Simulation summary

We ran HSE06 on CaAs2 in Cmcm (remark: doubtful) and found that its density of states within about 0.2 eV of the Fermi level is 0.128 states/eV per atom.

Experimentally, SrGa4 (I4/mmm) has a volume of 21.19 Å³/atom (diffraction). We ran PET-MAD-S 1.6 (machine-learned potential) on SrGa4 in I4/mmm and found that its volume is 20.8 Å³/atom.

When strontia in P42/mnm (keeping the BaO lattice) is calculated with HSE06, the mean distance to the nearest neighbour is 2.527 Å and the mean distance from the Sr site to its 4 nearest neighbours is 2.561 Å.

When Cd6HgTe7 in R3m is calculated with vdW-DF-cx (remark: doubtful: it includes the strain energy of another functional's geometry), the formation energy is -0.29 eV/atom.

When Sc3Se2P2 in C2/m is calculated with SevenNet-l3i5 (machine-learned potential), the shear modulus (Hill average) is 30.12 GPa, the Young's modulus (Hill average) is 77.42 GPa, the Poisson's ratio (Hill average) is 0.285, the longitudinal speed of sound in a polycrystal is 5.105 km/s, the transverse speed of sound in a polycrystal is 2.799 km/s and the elastic Debye temperature is 332.1 K.

When ordered Ge0.5Si0.5C in P-4m2 (10 GPa) is calculated with GFN1-xTB (tight binding), the volume is 11.2 Å³/atom.

We ran LDA on AgPd in P4/nmm (4 + 4 superlattice) and found that its density of states within about 0.4 eV of the Fermi level is 0.917 states/eV per atom.

When ordered In0.6Al0.4P in I-4m2 ((001) in-plane biaxial strain of +2%) is calculated with PBEsol (remark: doubtful), the static dielectric constant is 12.8.

When Al4PAsSb2 in Amm2 is calculated with r2SCAN+D4, the hole mass (harmonic mean over directions) is 0.245 m_e.

When Si5Ge in P3m1 is calculated with r²SCAN, the formation energy is 0.01 eV/atom.

We ran WC on CaYPt4In2 in P-6m2 and found that its density of states within about 0.2 eV of the Fermi level is 0.402 states/eV per atom.

We ran PET-MAD-S 1.6 (machine-learned potential) on Mg2ZnAs2 in P3m1 ((0001) in-plane biaxial strain of -2.25%) and found that its mean lattice thermal conductivity at 300 K is 1.896 W/(m K), its lattice thermal conductivity across the c axis at 300 K is 2.322 W/(m K), its lattice thermal conductivity along the c axis at 300 K is 1.044 W/(m K) and its mean lattice thermal conductivity at 300 K with a single isotope of each element is 1.915 W/(m K).